HSE06 hybrid DFT gives trigonal ZrSn$_{2}$PtS$_{8}$ (P3m1) a calculated smallest direct gap of 2.066 eV.
r2SCAN meta-GGA predicts that K3SeF (Pm-3m) has an electron effective mass of 0.31 m_e.
DFT-LDA gives LiNaAl2Se4 (I-42m) a hole mass (harmonic mean over directions) of 1.113 m_e.
r2SCAN meta-GGA gives tetragonal FeCoNi$_{2}$ (I4/mmm) (+2.4% (001) biaxial strain) a density of states within about 0.2 eV of the Fermi level of 0.617 states/eV per atom, a mean Fermi velocity of 4.056 10⁵ m/s, a spin polarisation near the Fermi level of -55.24 %, a largest spin moment on one atom of 3.019 μB, an energy relative to the unstrained cell of 11.12 meV/atom and a mean in-plane stress, positive in tension of 6.358 GPa.
PET-OMat-S (machine-learned potential) gives inverse Heusler Ti$_{2}$FeGa (-1.2% [111] uniaxial strain) a volume of 14 Å³/atom.
r2SCAN0 predicts that orthorhombic GeSe$_{2}$ (Fdd2) has a calculated smallest direct gap of 3.503 eV. In the lab, GeSe2 (P21/c) shows a band gap of 2.5 eV (crystalline).
DFT (PBEsol) gives rhombohedral AgInSeTe (R3m) a volume of 30 Å³/atom.
rSCAN gives hexagonal Co$_{4}$PdPt$_{3}$ (P-6m2) (in the unit cell of Co$_{4}$Ni$_{3}$Pd) a calculated band gap of 0.0 eV.
DFT-LDA predicts that PuCoC2 (Amm2) (+2.25% biaxial strain in the (001) plane, other dimensions held) has a density of states within about 0.2 eV of the Fermi level of 1.935 states/eV per atom, a mean Fermi velocity of 0.770 10⁵ m/s, a spin polarisation near the Fermi level of 86.46 % and a largest spin moment on one atom of 4.750 μB.
MACE-MPA-0 (machine-learned potential) predicts that trigonal LiInPb$_{2}$O$_{6}$ (P-31m) has a shear modulus (Hill average) of 52.27 GPa, a Young's modulus (Hill average) of 136.5 GPa, an elastic constant C11 of 215.9 GPa, an elastic constant C12 of 102.9 GPa, an elastic constant C13 of 65.31 GPa and an elastic constant C33 of 171.9 GPa.
DFT (PBEsol) predicts that Ca2Sn2SeS3 (I4/mmm) has a formation energy of -1.3 eV/atom.
LMBJ predicts that ε-In$_{2}$S$_{3}$ has a calculated smallest direct gap of 1.984 eV. In experiments on In2S3 (β, I41/amd), the smallest direct gap is 2.0 eV (300 K, optical).
WC gives monoclinic Co$_{3}$PdTe$_{8}$ (C2/m) (+0.8% [010] uniaxial strain) a density of states within about 0.4 eV of the Fermi level of 0.601 states/eV per atom.
rSCAN gives trigonal ordered CdSe$_{0.5}$Te$_{0.5}$ (P3m1) (remark: doubtful: it includes the strain energy of another functional's geometry) an energy relative to the Pmn21 structure of 10.02 meV/atom.
PET-OMat-S (machine-learned potential) predicts that monoclinic ordered Mg$_{0.6}$Zn$_{0.4}$Se$_{0.2}$Te$_{0.1}$S$_{0.7}$ (Pm) (remark: without LO-TO splitting) has a highest zone-center phonon of 385 cm-1.
DFT (PBEsol) gives IrRu5 (Cmmm) (at 3 GPa) a volume of 13 Å³/atom.
PBEsol+DMFT predicts that HgCoC4N4Se4 (I-4) (+1.6% biaxial strain in the (001) plane) has a largest lasting moment of a d shell in the paramagnet of 2.788 μB and a largest instantaneous moment of a d shell of 2.839 μB.
PET-OMat-S (machine-learned potential) gives tetragonal CdBeZn$_{2}$S$_{4}$ (I-42m) a bulk modulus of 70 GPa.
SevenNet-l3i5 (machine-learned potential) gives monoclinic HfZr$_{2}$Ni$_{4}$As$_{4}$ (Pm) a formation energy of -0.8 eV/atom.
DFT (PBEsol) gives Sr2NCl (R-3m) a lowest optical phonon at the zone centre (negative if imaginary) of 108.5 cm⁻¹.
r2SCAN+D3(BJ) predicts that trigonal W$_{3}$VS$_{6}$Se$_{2}$ (P3m1) (4 GPa) has a lattice constant a of 3.165 Å, a lattice constant c of 23.89 Å, a density of 7.633 g/cm³, a mean distance to the nearest neighbour of 2.397 Å, a shortest distance from S to its first shell of neighbours of 2.318 Å and a longest distance from S to its first shell of neighbours of 2.399 Å.
AM05 gives UAsTe (P4/nmm) (+1.5% biaxial strain in the (001) plane) a magnetic moment of 0.7 μB/atom. Measurements on unstrained UAsTe (I4/mmm) find a saturation moment per atom of 0.43 μB (magnetization).
r2SCAN+SOC gives orthorhombic ordered Ta$_{0.6}$Nb$_{0.4}$C (Immm) (remark: doubtful: it includes the strain energy of another functional's geometry) a formation energy of -0.7 eV/atom.
r2SCAN meta-GGA gives rhombohedral KCrF$_{6}$ (R-3) (uud spin arrangement) a magnetic moment of 0.0 μB/atom.